{"compound": "MgCdSSe", "space_group": "P3m1", "system": "under 6 GPa", "method": "AM05", "volume [Å³ per atom]": 23.6}
{"compound": "NbAuAl2", "space_group": "P4/mmm", "system": "biaxially strained by -1% in the (100) plane", "method": "PET-OMat-S (machine-learned potential)", "volume [Å³ per atom]": 16.2}
{"compound": "EuAg3Ga", "space_group": "I4mm", "method": "r²SCAN", "volume [Å³ per atom]": 21.6}
{"compound": "BaPt3Cu2", "space_group": "P6/mmm", "method": "PBEsol", "bulk modulus [GPa]": 147}
{"compound": "CdGaAlSSe3", "space_group": "P1", "system": "biaxially strained by +1% in the (001) plane", "method": "HSE06", "volume [Å³ per atom]": 25.7}
{"compound": "GaScGe2O7", "space_group": "C2", "method": "r²SCAN+D3(BJ)", "remark": "doubtful", "hole mass (harmonic mean over directions) [m_e]": 1.513}
{"compound": "Fr3CsPt2H4", "space_group": "Amm2", "method": "r²SCAN", "density [g/cm³]": 7.237, "mean distance to the nearest neighbour [Å]": 2.274, "lattice constant a [Å]": 6.371, "lattice constant b [Å]": 6.373, "lattice constant c [Å]": 13.52, "mean distance from Fr to its 5 nearest neighbours [Å]": 3.203}
{"compound": "Rh4Sn3Pb5", "space_group": "P-43m", "system": "+1.2% axial strain in the [110] direction", "method": "rMS-RPBEl", "theoretical band gap [eV]": 0.00}
{"compound": "Hg2Mg3S2Te3", "space_group": "Imm2", "method": "r²SCAN", "theoretical band gap [eV]": 0.73}
{"compound": "Fe2NiTe3", "space_group": "R-3c", "method": "HSE06", "energy of formation [eV per atom]": 0.24}
{"compound": "clinosafflorite (cobalt diarsenide)", "method": "PBEsol", "volume [Å³ per atom]": 15.0, "experiment": "volume 15.42 Å³/atom (diffraction)"}
{"compound": "As2Te5", "space_group": "Fdd2", "method": "r²SCAN", "remark": "doubtful: it relaxed to a cell whose proportions differ from the given one's by over 8%; without LO-TO splitting", "top optical phonon [cm⁻¹]": 224}
{"compound": "CoIr5", "space_group": "P4/mmm", "method": "r²SCAN+rVV10", "density of states within about 0.2 eV of the Fermi level [states/eV per atom]": 0.972, "spin polarisation near the Fermi level [%]": -7.35, "largest spin moment on one atom [μB]": 1.858}
{"compound": "Ti3N", "space_group": "P6322", "method": "HSE06", "shear modulus (Hill average) [GPa]": 84.46, "Young's modulus (Hill average) [GPa]": 219.3, "elastic constant C11 [GPa]": 290.9, "elastic constant C12 [GPa]": 143.7, "elastic constant C13 [GPa]": 100.7, "elastic constant C33 [GPa]": 358.5}
{"compound": "Hf2Mn", "space_group": "I4/mmm", "method": "HSE06", "elastic Debye temperature [K]": 307.6}
{"compound": "TeCl3", "space_group": "Cm", "system": "under 2 GPa", "method": "rVV10", "volume [Å³ per atom]": 26.6}
{"compound": "TaBiV2O10", "space_group": "Amm2", "method": "PBEsol", "remark": "without LO-TO splitting", "top optical phonon [cm⁻¹]": 962}
{"compound": "Ga4AsSb3", "space_group": "I-42m", "method": "PET-OMAD-S (machine-learned potential)", "volume [Å³ per atom]": 26.9}
{"compound": "YNi2Si2", "space_group": "I4/mmm", "method": "r²SCAN", "lattice constant a [Å]": 3.948, "lattice constant c [Å]": 9.489, "density [g/cm³]": 5.892, "mean distance to the nearest neighbour [Å]": 2.439, "shortest distance from Ni to its first shell of neighbours [Å]": 2.287, "longest distance from Ni to its first shell of neighbours [Å]": 2.287, "experiment": "a = 3.963, c = 9.544 Å (powder X-ray diffraction)"}
{"compound": "Ba2Sr2P2O", "space_group": "I4/mmm", "method": "GAM", "lowest optical phonon at the zone centre (negative if imaginary) [cm⁻¹]": 44.52}
{"compound": "In2AsAlSb4", "space_group": "Pm", "method": "PET-MAD-S 1.6 (machine-learned potential)", "bulk modulus [GPa]": 40}
{"compound": "Na2HfSO6", "space_group": "R-3", "method": "MS1", "volume [Å³ per atom]": 10.0}
{"compound": "Hf8Rh2AgAu", "space_group": "I4/mmm", "method": "PET-MAD-S 1.6 (machine-learned potential)", "remark": "without LO-TO splitting", "top optical phonon [cm⁻¹]": 164}
{"compound": "SmCu2Ge2", "space_group": "I4/mmm", "method": "MACE-MPA-0 (machine-learned potential)", "remark": "not the ground state; without LO-TO splitting", "top optical phonon [cm⁻¹]": 230}